Computed values

PBE+D3(BJ) predicts that GaAlNAs [P3m1] has a mean density of states in a window of roughly ±0.4 eV centred on E_F of 0.106 states/eV per atom.
r²SCAN+rVV10 predicts that a (311)-oriented intermetallic PdAl2 surface [Fm-3m] (8.9 Å film) has a mean density of states in a window of roughly ±0.2 eV centred on E_F of 0.454 states/eV per atom.
Experiment gives TiSi (Pnma) a formation enthalpy of -39.2 kcal/mol (orthorhombic). PET-OMAD-S (machine-learned potential) predicts that FeB-type TiSi [Pnma] has a formation enthalpy of -0.86 eV atom⁻¹.
Experimentally, BP (F-43m) has a smallest direct gap of 4.25 eV (film, photo- and electroreflectance). HSE gives a (11-20)-oriented BP surface [R-3m] (8.1 Å film) a calculated E_g (direct) of 1.209 eV.